[DD-r2SCANH with spin-orbit coupling] TlZnMoO4(OH) [Pnma, no. 62]: bandgap difference (lowest direct − fundamental, DD-r2SCANH) = 0.00 eV
[r²SCAN] AgTcO4 [Pmn21, no. 31]: density = 4.89 g/cc, energy relative to the most stable decomposition products = 25 meV/atom, E_coh = 4.62 eV/atom
[r²SCAN] RbTaO2(OH)2 [P31m, no. 157]: net magnetic moment μ = 0.00 Bohr magnetons per atom
[r²SCAN] Pb3UO6 [Pnma, no. 62]: density = 9.00 g/cc, energy relative to the most stable decomposition products = -17 meV/atom, E_coh = 5.21 eV/atom
[r2SCAN+rVV10, from the Fermi surface] La2H5 [R-3m, no. 166]: ⟨ω_p⟩ = 2.15 eV
[r2SCAN+rVV10] LiBaBS3 [P21/c, no. 14]: calculated Kane energy E_P of the lowest direct interband transition = 0.00 eV
[r2SCAN+rVV10] ScRhO3 [R3c, no. 161]: cell volume per atom = 11.0 Å³/atom
[r²SCAN] Ag7O8 [Fm-3m, no. 225]: density = 6.10 g/cc, energy relative to the most stable decomposition products = 47 meV/atom, E_coh = 2.95 eV/atom, DOS at the Fermi level = 0.50 per eV per atom
[anisotropic Eliashberg theory in PBEsol] SrPtN [P42/mmc]: superconducting critical temperature T_c (anisotropic Migdal–Eliashberg) = 0.0 K
[HSE06] AgCuS [Cmcm, no. 63]: cell volume per atom = 19.2 Å³/atom [experiment: volume = 18.00 Å³/atom (diffraction)]
[r2SCAN+rVV10] Na3PO4 [I-42m]: enthalpy of formation = -2.36 eV/atom [experiment: Na3PO4 (tetragonal, P-421c): formation enthalpy = -1917 kJ/mol (298 K)]
[DD-RSH-CAM with spin-orbit coupling] InHI2 [Immm, no. 71]: calculated band gap = 2.03 eV